Formula	Space group	Case	lab value	Functional	Remark	Result
Ga₂BP₃	P3m1, No. 156	-	-	HISS	-	computed minimum direct band gap 2.057 eV
Ir2CoPt	R3m	neutral Co vacancy, 36-atom cell	-	DFT (r2SCAN)	-	mean outward relaxation of the nearest neighbours around the defect 0.016 Å; greatest distance moved by any host atom 0.074 Å
Ti₄Co₇Ge₆	Im3̄m, No. 229	Al dopant on a Co site (AlCo) (6-fold site), 1 out of 14	-	DFT (PBEsol)	-	energy of substitution 2.87 eV
CaMgAl	P6̄2m, No. 189	Ge dopant on an Al site (GeAl) (next to 6 Ca and 3 Mg), 1 out of 9	-	DFT (LDA)	-	DOS within ~0.4 eV of E_F 0.461 states/eV per atom
AgCu₆(112̄0) surface	R3̄, No. 148	10.2 Å thick film	-	r2SCAN+SOC	doubtful: it includes the strain energy of another functional's geometry	γ_surf 1.61 J/m^2
Rh8In	I4/mmm	-	-	PET-OMat-S (machine-learned potential)	-	frequency of the lowest Γ-point optical mode (negative values denote imaginary frequencies) 112.0 cm-1
Co2PtNi	I4/mmm	neutral Pt vacancy, 36-atom cell, from the pure elements	-	r2SCAN+rVV10	doubtful: it includes the strain energy of another functional's geometry	defect formation enthalpy ΔH_f 2.70 eV
YGaAl₂	P4/mmm, No. 123	-	-	DFT (LDA)	-	DOS within ~0.4 eV of E_F 0.343 states/eV per atom
CsRbTe3	Cc	Sb substituting for Te (5-fold site), 1 in 18	-	BLYP	-	computed maximum gap around the Fermi energy 0.200 eV; computed energy separation between the highest filled and lowest empty states 0.073 eV
sinoite (disilicon dinitride oxide)	-	Mn dopant on a Si site (MnSi), 1 out of 16	-	DFT (r2SCAN)	-	energy of substitution 4.21 eV
Hf₇NbIn₄	Cm, No. 8	-	-	DFT (PBEsol)	doubtful: it relaxed to a cell whose proportions differ from the given one's by over 8%	average volume per atom 20.8 Å³/atom
WMoRh₂	I4/mmm, No. 139	-	-	DFT (r2SCAN)	-	cell length a 3.865 Å; c-axis lattice parameter 7.795 Å
Ga₃AlP₄	I4̄2m, No. 121	In dopant on a Ga site (InGa) (site 2 of 2), 1 out of 15	-	PET-OMat-S (machine-learned potential)	-	energy of substitution 0.50 eV
Cd₂SSe	P1̄, No. 2	-	-	MS1	-	computed energy separation between the highest filled and lowest empty states 0.108 eV
Y₆ScAlN₈	P2/m, No. 10	neutral antisite Sc on the Y sublattice (ScY) (site 1 of 4), pure-element reservoirs, 32-atom supercell	-	MACE-MPA-0 (machine-learned potential)	-	defect formation enthalpy ΔH_f -0.50 eV
YScCTe	P6₃mc, No. 186	-	-	TASK	-	DOS within ~0.4 eV of E_F 0.108 states/eV per atom
NaSO2	P2/c	(001) surface, 14.4 Å film	-	DFT (LDA)	doubtful: it includes the strain energy of another functional's geometry	γ_surf 0.64 J/m^2
In3Ga3P2Sb4	Cm	Pb substituting for In (site 1 of 3), 1 in 9	-	DFT (LDA)	doubtful: it includes the strain energy of another functional's geometry	energy of substitution 0.69 eV
Cu₂ZnSiS₃Se(010) surface	Cm, No. 8	11.1 Å thick film	-	DFT (r2SCAN)	-	computed band-gap energy 1.88 eV
Hf5MnSb2	C2/c	neutral Hf vacancy (15-fold site), 32-atom cell	-	DFT (PBEsol)	-	greatest distance moved by any host atom 0.155 Å
Si3C2Ge	Pmn21	-	-	r2SCAN-L	-	DOS within ~0.4 eV of E_F 0.119 states/eV per atom
CaIrO3-type magnesium metagermanate	-	Hf dopant on a Mg site (HfMg), 1 out of 6	undoped MgGeO3 (Pbca): optical gap 5.68 eV (polycrystal, 295 K, diffuse reflectance)	hybrid DFT (HSE06)	-	computed maximum gap around the Fermi energy 2.883 eV; computed energy separation between the highest filled and lowest empty states 2.883 eV
ZrInAl₂(100) surface	I4̄m2, No. 119	8.0 Å thick film	-	PET-MAD-S 1.6 (machine-learned potential)	-	γ_surf 1.58 J/m^2
Mg₆Si₂N(111) surface	Fm3̄m, No. 225	19.5 Å thick film	-	DFT (LDA)	-	DOS within ~0.2 eV of E_F 0.310 states/eV per atom
VCo₂Ni(0001) surface	R3̄m, No. 166	12.0 Å thick film	-	PBEsol+DMFT	-	largest long-lived d-shell local moment in the paramagnetic state 0.473 μ_B; max. d-shell μ_inst 2.002 μ_B; quasiparticle mass renormalization 1.672
thallium hexachloroplatinate (Tl₂PtCl₆)	Fm3̄m, No. 225	(111) surface, 22.4 Å thick film	-	hybrid DFT (HSE06)	-	VBM depth below vacuum 7.64 eV
Sr₄YSe₅	I4/m, No. 87	neutral vacant Se site (VSe) (next to 4 Sr and 2 Y), pure-element reservoirs, 30-atom supercell	-	hybrid DFT (HSE06)	doubtful: it includes the strain energy of another functional's geometry	defect formation enthalpy ΔH_f 4.81 eV
Al₇As₅Sb₂	Imm2, No. 44	-	-	hybrid DFT (HSE06)	-	computed maximum gap around the Fermi energy 1.272 eV; computed energy separation between the highest filled and lowest empty states 1.272 eV
In2Ga4Te3S3	Cm	sheet, 2 layers	-	r2SCAN+D3(BJ)-ATM	-	m_e* 0.28 m0
SrRuOsO₆(112̄0) surface	P312, No. 149	5.3 Å thick film	-	mBEEF	doubtful: it includes the strain energy of another functional's geometry	γ_surf 0.67 J/m^2
CoPtNi₆	P4/mmm, No. 123	neutral vacant Pt site (VPt), 32 atoms/cell	-	DFT (PBEsol)	-	mean outward relaxation of the nearest neighbours around the defect -0.060 Å; greatest distance moved by any host atom 0.066 Å
EuCl2	Pnma	-	-	HSE03	-	net magnetic moment μ 2.33 μ_B/atom